Calculated properties

Formula	Symmetry	System	Theory	Remark	Result	lab value
Ir<sub>2</sub>CoNi	C2/m, #12	+0.75% strain applied along the [100] axis	DFT-PBEsol	-	density of states within about 0.2 eV of the Fermi level 1.365 states/eV per atom; mean Fermi velocity 3.272 10⁵ m/s; spin polarisation near the Fermi level -12.09 %; largest spin moment on one atom 1.542 μB; energy relative to the unstrained cell 0.974 meV/atom; uniaxial stress, positive in tension 3.274 GPa	-
KNa2VO4	I-42m	-	hybrid DFT (HSE06)	without LO-TO splitting	highest zone-center phonon frequency 859 cm-1	-
La<sub>2</sub>Sn<sub>3</sub>SiSb<sub>2</sub>	Fmmm, #69	-	hybrid DFT (HSE06)	-	bulk modulus 62 GPa	-
TaMoCo<sub>6</sub>	P4/mmm, #123	-	DFT (LDA)	-	density of states within about 0.2 eV of the Fermi level 0.919 states/eV per atom	-
MgTiPt2	P4/mmm	-	SCAN+rVV10	-	volume 14.9 Å³/atom	-
Ag<sub>3</sub>Pt<sub>5</sub>	Amm2, #38	-	DFT (r2SCAN)	without LO-TO splitting	highest zone-center phonon frequency 198 cm-1	-
Ba<sub>2</sub>IrCu	R3m, #160	(0001) in-plane biaxial strain of -1.5%	DFT (r2SCAN)	doubtful	mean Fermi velocity 2.731 10⁵ m/s	-
Sr<sub>4</sub>GeS<sub>5</sub>	I4, #79	-	r2SCAN+rVV10	-	mean electron effective mass 0.45 m_e	-
InGa<sub>4</sub>P<sub>3</sub>As<sub>2</sub>	R3m, #160	under an applied pressure of 1.5 GPa	hybrid DFT (HSE06)	-	calculated band gap 1.67 eV	-
CaLaZn	I4mm	-	DFT (r2SCAN)	-	phonon-limited resistivity at 300 K 104.8 μΩ cm	-
Ti<sub>2</sub>N	P-3m1, #164	-	r2SCAN+rVV10	-	density of states within about 0.2 eV of the Fermi level 0.949 states/eV per atom; mean Fermi velocity 2.340 10⁵ m/s	-
Hf<sub>3</sub>NbC<sub>2</sub>N<sub>2</sub>	P4mm, #99	-	BEEF-vdW	-	formation energy -1.20 eV/atom	-
zinc blende InBi	-	-	DFT (r2SCAN)	-	bulk modulus 36 GPa	-
CaZn<sub>2</sub>P<sub>2</sub>	P-3m1, #164	(0001) in-plane biaxial strain of +3%	DFT-PBEsol	-	volume 19.3 Å³/atom	unstrained CaZn2P2 (P-3m1): volume = 19.31 Å³/atom (diffraction)
SrCaNI	P-6m2, #187	-	DFT (r2SCAN)	-	lattice constant a 3.913 Å; lattice constant c 15.05 Å; density 4.472 g/cm³; mean distance to the nearest neighbour 2.774 Å	-
HfTiSe<sub>4</sub>	P2/m, #10	(100) in-plane biaxial strain of +1%	HSE06+D3(BJ)	-	volume 22.4 Å³/atom	-